DFT results

- BiPdDyLi (F-43m): a learned potential, at 300 K with vibrations, on a structure that the potential relaxed and DFT didn't volume at 300 K with vibrations by a learned potential 20.27 Å³ per atom
- LiAs3O4Cl2 (Cc): r²SCAN+rVV10 volume 16.0 Å³/atom
- Sc2CN (R-3m): r2SCAN volume 12.1 Å³/atom
- Ca4BiO10B3 (Cm): r2SCAN volume 12.8 Å³/atom
- MoTi (Fd-3m): r2SCAN energy of formation -0.06 eV/atom
- Sb7As5O18 (Pc): r²SCAN, on the structure from HSE06+D3 electronic permittivity in r2SCAN 4.43
- SrTiN2 (P4/nmm): DD-r²SCANH with spin-orbit coupling calculated band gap 2.07 eV; vs experimental value: band gap 1.63 eV (polycrystal, optical absorption edge)
- RuP6S2 (C2/m): r2SCAN energy of formation -0.29 eV/atom
- half-Heusler BiPdSc: r²SCAN with spin-orbit coupling split-off energy of the valence edge in r2SCAN 0.495 eV, spin splitting at the valence edge in r2SCAN 0.000 meV, spin splitting at the conduction edge in r2SCAN 27 meV, Rashba coefficient of the conduction edge in r2SCAN 0.44 eV Å, share of the conduction edge's spins on one axis in r2SCAN 50 %
- ZnBa2N2 (I4/mmm): r²SCAN+rVV10 shear modulus 25 GPa, Young's modulus 67 GPa
- Ga2InSe3 (Cm), gap: HSE06, wavelength: 589, thickness: 500: r²SCAN with independent particles and HSE06's gap spread of the onset of absorption between polarisations 1.11 eV, absorption coefficient at 589 nm 1.41 per μm, limiting solar efficiency of a film 500 nm thick 21.8 %, electronic permittivity by independent particles 6.96
- CsBaI3 (Pnma): r²SCAN+rVV10 volume 47.6 Å³/atom
- Pd2KRb3O4 (Pmm2): HSE06 calculated band gap 2.98 eV
- AlTc2 (I4/mmm): r2SCAN phonon-limited resistivity at 300 K 14.3 μΩ cm
- TiLu2O5 (P-1): r2SCAN electronic permittivity 4.49, lowest optical vibration at Γ 74 cm⁻¹, highest vibration at Γ, with the longitudinal shift 814 cm⁻¹, mean frequency of the polar vibrations 191 cm⁻¹
- PbLi2GeS4 (I-42m): r²SCAN, of the electrons alone, at long wavelengths refractive index 2.588, birefringence 0.011
- 2H-tungsten sulfoselenide: HSE06 calculated least direct gap 2.15 eV; vs experimental value: WSeS (alloy, P63/mmc): optical gap 1.77 eV (1 layer, micro-photoluminescence peak)
- LiBr3·H2O (Cm): r²SCAN+rVV10 energy of formation -0.91 eV/atom
- AuKS2 (P4/mbm): G0W0@r²SCAN calculated excess of the least direct gap over the band gap by G0W0, before the exciton 0.35 eV
- NbReO6 (I4): r²SCAN+rVV10 net moment 0.00 μB/atom
- AlInZnZr (P4/mmm): r2SCAN energy of formation -0.40 eV/atom
- TlKSe (P2_13): r2SCAN volume 36.1 Å³/atom
- Li2Ca (Fd-3m): r2SCAN net moment 0.00 μB/atom
- RhThP (P6_3/mmc): r2SCAN net moment 0.00 μB/atom
- ScRbS2 (R-3m): r2SCAN calculated Kane energy of the transition across the least direct gap 2.01 eV
- Mo3CsS3 (P6_3/m), wavelength: 633, thickness: 10: r²SCAN+rVV10 least plasma energy over polarisations 0.00 eV, width of the clear window above the lowest plasmon 1.26 eV, reflectance at 633 nm 32 %, plasmonic quality −ε1/ε2 at 633 nm 0.00, lightness L* 65, redness a* 0.00
- TiThBr8 (I-4): HSE06 calculated least direct gap 2.60 eV
- La4BC4N (Pm): PBE net moment 0.00 μB/atom
- AlSi3As (Cc): HSE06 net moment 0.00 μB/atom
- zinc-blende magnesium sulfide: r2SCAN energy of formation -1.65 eV/atom; vs experimental value: MgS (Fm-3m): formation enthalpy -347 kJ/mol (298 K)
- Ga2Cu3La (Cmmm): r2SCAN net moment 0.00 μB/atom
- CsSb3Te2 (P-3m1): r²SCAN+rVV10 with independent particles and HSE06's gap, at long wavelengths long-wave birefringence by independent particles 1.640, long-wave refractive index by independent particles 6.11